DFT results

Formula; Space group; System; measured; Functional; Remark; Result
α-PbO2-type GeO2; Pbcn; -; -; DFT (r2SCAN); -; "Debye average elastic wave velocity (vm) 5.37 km/s; highest acoustic velocity v_max over all propagation directions 8.82 km/s; minimum sound velocity over all directions 4.43 km/s; characteristic acoustic impedance of the polycrystalline material 53.9 MRayl; κ_min (Cahill, 300 K) 1.61 W/(m K)"
3R-FeCuO2; -; -; volume 11.41 Å³/atom (diffraction); r²SCAN+U, at 300 K with vibrations; -; vibrationally corrected r²SCAN+U equilibrium volume at 300 K 11.57 Å3/atom
LaAuSb2; P4/nmm; -; -; DFT (r2SCAN); -; magnetic moment 0.0 μB/atom
tetragonal In2Ba4Te2S5; P4/mbm; (100) surface plane; -; r²SCAN+rVV10; -; surface energy per unit area 0.6 J/m2
orthorhombic intermetallic ThAuAl2; Cmcm; -; -; DFT (r2SCAN); -; E_f -0.6 eV/atom
Mg2HgZnS4; I-42m; -; -; DFT (r2SCAN); -; "ρ 4.08 g cm⁻³; decomposition energy (negative if stable) 28 meV per atom; cohesion energy 3.25 eV/atom"
chalcopyrite CuGaTe2; I-42d; -; band gap 1.24 eV (chalcopyrite); HSE06+D3; -; calculated band gap 1.6 eV
tetragonal intermetallic Na3MgTl4; I4/mmm; -; -; DFT (r2SCAN); -; "modulus of elasticity in shear 9 GPa; E-modulus 25 GPa"
tetragonal InAlSb2 (indium aluminum antimonide); I-42d; -; -; AMSET without the carriers' screening of phonons (r²SCAN's bands fitted to HSE06's, with spin-orbit coupling); -; "thermoelectric power from AMSET for 10¹⁹ electrons/cm³ at 900 K -361 μV K⁻¹; inverse electron lifetime due to polar phonons in the impurity-free crystal at 900 K 29.7 per ps"
monoclinic Tl2CeAg2S4 (thallium cerium silver sulfide); C2/m; -; -; hybrid DFT (HSE06); -; E_f -0.8 eV/atom
orthorhombic La3GaO6 (lanthanum gallium oxide); Cmc2_1; -; -; r²SCAN+rVV10; -; "ρ 6.18 g cm⁻³; decomposition energy (negative if stable) 2 meV per atom; cohesion energy 6.67 eV/atom"
Cd2Ge2AsP3; C2; (11-1) surface; -; DFT (r2SCAN); -; surface energy per unit area 0.7 J/m2
cubic intermetallic ZrNi4Zn; F-43m; -; -; DFT (r2SCAN); -; cell volume per atom 13 Å3/atom
monoclinic In2SiO5; C2/c; -; -; PBE0, of the electrons alone, at long wavelengths; -; "optical anisotropy Δn 0.032; n 1.829"
trigonal InGaTe (indium gallium telluride); P3m1; -; -; r²SCAN+rVV10; -; "ρ 6.45 g cm⁻³; decomposition energy (negative if stable) 109 meV per atom; cohesion energy 2.91 eV/atom; D(EF) 0.29 per eV per atom"
rhombohedral Zn2TeS; R3m; -; ZnS0.5Te0.5 (alloy): band gap 2.36 eV; DD-RSH-CAM with spin-orbit coupling; -; calculated band gap 1.4 eV
rock salt ZnO; -; -; ZnO (P63mc): shear modulus 45.6 GPa (polycrystal, 298 K, density 5700 kg/m3, read from graph), Young's modulus 123 GPa; DFT (r2SCAN); -; "modulus of elasticity in shear 75 GPa; E-modulus 198 GPa"
orthorhombic CdZn4O5 (cadmium zinc oxide); Cmc2_1; (010) surface plane; -; DFT (r2SCAN); -; E_vac − E_VBM 5.8 eV
A15 IrNb3; -; -; -; DFT (r2SCAN); -; "modulus of elasticity in shear 111 GPa; E-modulus 288 GPa"
orthorhombic intermetallic Nb8Fe; Fmmm; (012) surface plane; -; r²SCAN+rVV10; -; work function Φ 3.8 eV
BiNiO(AsO4); P-1; temperature: 300, mass of: Bi, mass: 65.0; -; Boltzmann equation in r²SCAN+U, with Bi's mass set to 65; without scattering by spins; "lattice thermal conductivity along the b axis at 300 K (BTE, r2SCAN+U) with the atomic mass of one element modified 5.31 W/(m K); κL along c at 300 K (r2SCAN+U BTE, modified mass for one element) 5.68 W/(m K)"
cubic Hf2Ir6B (hafnium iridium boride); Fm-3m; -; -; DFT (r2SCAN); -; cell volume per atom 14 Å3/atom
MgGeP2; I-42d; temperature: 100; -; hybrid DFT (HSE06); -; "lattice contribution to the thermal conductivity at 100 K, maximum over all directions (Boltzmann transport, HSE06) 118.37 W/(m K); average isotopically pure lattice thermal conductivity at 100 K (BTE, HSE06) 141.76 W/(m K); 4ph share of the total scattering rate of heat-carrying phonons at 100 K (HSE06 phonon BTE) 1.1 %; phonon mean free path at 50% cumulative lattice thermal conductivity at 100 K (BTE, HSE06) 1746.1 nm; a-axis lattice thermal conductivity at 100 K (BTE, HSE06) 105.36 W/(m K); κ_lat along the b axis at 100 K from the phonon Boltzmann equation in HSE06 105.36 W/(m K)"
hexagonal intermetallic ScZnIn; P-62m; spin-orbit: if heavy; -; DFT (r2SCAN); -; ρ(300 K) for 8 nm × 8 nm wire (r2SCAN, SOC-corrected where applicable) 27.9 micro-ohm cm